Simulation summary

NaMnTiI₇ (R3)
functional: PBE
magnetic moment: 0.00 μB per atom

manganese metavanadate (MnV₂O₆) (P2₁/c)
functional: r²SCAN+U
theoretical electronic band gap: 0.45 eV
experiment: MnV2O6 (C2/m): band gap = 1.31 eV (powder, diffuse reflectance)

LuBr3 (R-3)
functional: PBE
magnetic moment: 0.00 μB per atom

Fe2Ir (I4/mmm)
functional: r2SCAN
density: 12.97 g/cm^3
signed distance to the hull of all other phases (positive above): 11 meV/atom
atomization energy per atom: 5.65 eV per atom
electronic DOS g(EF): 0.50 per eV per atom